When monoclinic In5Sn (space group C2/m, monoclinic) is calculated with GGA-PBEsol, the density of states within about 0.2 eV of the Fermi level is 0.424 states/eV per atom, the Drude plasma energy (mean over directions) is 9.235 eV and the resistivity times mean free path, ρλ (mean over directions) is 8.188 10⁻¹⁶ Ω m².
When hexagonal AlSH (space group P-6m2, hexagonal) is calculated with HSE, the density of states within about 0.2 eV of the Fermi level is 0.103 states/eV per atom.
When cubic HfScZn2 (space group Fm-3m, cubic) is calculated with PET-OMAD-S (machine-learned potential), the bulk modulus is 96 GPa.
We ran r²SCAN on monoclinic Sr4CaCdO6 (space group C2/m, monoclinic) and found that its mean electron effective mass is 0.42 m_e.
We ran LDA+SOC on tetragonal LaRuRh2B (space group P4/mmm, tetragonal) (on the lattice of ScRuRh2B) and found that its density of states within about 0.2 eV of the Fermi level is 0.653 states/eV per atom.
When IrSb (space group P63/mmc) is calculated with r²SCAN (remark: without LO-TO splitting), the highest zone-center phonon frequency is 181 cm-1.
When tetragonal Au6Ag (space group P4/mmm, tetragonal) is calculated with SevenNet-l3i5 (machine-learned potential), the shear modulus (Hill average) is 19.19 GPa, the Young's modulus (Hill average) is 54.48 GPa, the elastic constant C11 is 128.8 GPa, the elastic constant C12 is 110.6 GPa, the elastic constant C13 is 102.7 GPa and the elastic constant C33 is 127.5 GPa.
We ran PET-OMAD-S (machine-learned potential) on orthorhombic Sr2Cu2Zn (space group Immm, orthorhombic) and found that its bulk modulus is 29 GPa.
We ran AM05 on tetragonal YTiPt (space group P4/nmm, tetragonal) and found that its formation energy is -0.79 eV/atom.
We ran PET-OMat-S (machine-learned potential) on monoclinic ordered Sr0.5Ca0.5O2 (space group C2, monoclinic) (remark: without LO-TO splitting) and found that its highest zone-center phonon frequency is 838 cm-1.
When tetragonal CsKCa2Sb2 (space group P4mm, tetragonal) is calculated with PET-OMAD-S+D3(BJ) (machine-learned potential), the elastic constant C44 is 5.57 GPa, the Poisson's ratio (Hill average) is 0.310, the longitudinal speed of sound in a polycrystal is 3.104 km/s, the transverse speed of sound in a polycrystal is 1.629 km/s and the elastic Debye temperature is 162.2 K.
When orthorhombic W3Fe (space group Cmmm, orthorhombic) is calculated with r²SCAN, the lowest optical phonon at the zone centre (negative if imaginary) is 88.42 cm⁻¹.
We ran HSE on monoclinic Ca2SbN3 (space group C2/c, monoclinic) and found that its volume is 15.8 Å³/atom.
When orthorhombic InGaTe3 (space group Cmc21, orthorhombic) is calculated with SCAN+rVV10, the volume is 32.1 Å³/atom.
We ran RS-DDH on tetragonal AlP (space group P42/mnm, tetragonal) (+3% biaxial strain in the (100) plane) and found that its calculated smallest direct gap is 2.192 eV. Measurements on unstrained AlP (cubic, F-43m) find a smallest direct gap of 3.6 eV (4.2 K, at Γ point).
We ran PET-OMat-S (machine-learned potential) on rhombohedral TlCoF6 (space group R-3, rhombohedral) (remark: without LO-TO splitting) and found that its highest zone-center phonon frequency is 487 cm-1.
We ran r²SCAN on TiNbMoZn (space group P4mm) (-1% uniaxial strain along [001]) (remark: without LO-TO splitting) and found that its highest zone-center phonon frequency is 280 cm-1.
We ran HSE on YSc2AlN4 (space group R-3m) (at 9 GPa) and found that its calculated band gap is 1.05 eV.
When tetragonal In (space group I4/mmm, tetragonal) (-0.8% uniaxial strain along [110]) is calculated with vdW-DF2, the volume is 34.5 Å³/atom. Experimentally, unstrained In (I4/mmm) has a volume of 25.49 Å³/atom (diffraction).
When hexagonal Sc2TaZn6 (space group P6/mmm, hexagonal) is calculated with PBEsol+SOC, the calculated band gap is 0.00 eV.
When trigonal Ti3Se2Te4 (space group P-3m1, trigonal) is calculated with rVV10, the lowest optical phonon at the zone centre (negative if imaginary) is 22.06 cm⁻¹.
We ran r²SCAN on monoclinic Sr2Ag3In (space group Cm, monoclinic) (at 2 GPa) and found that its lowest optical phonon at the zone centre (negative if imaginary) is 63.58 cm⁻¹.
When Co3InN (space group Pm-3m) is calculated with LDA, the net magnetic moment is 0.41 μB/atom.
We ran DD-RSH-CAM on orthorhombic ordered Ga0.25Al0.75N (space group Amm2, orthorhombic) and found that its calculated smallest direct gap is 5.290 eV. In experiments on Ga0.25Al0.75N (alloy, wurtzite, P63mc), the band gap is 5.25 eV (film, 300 K, deep-UV photoluminescence).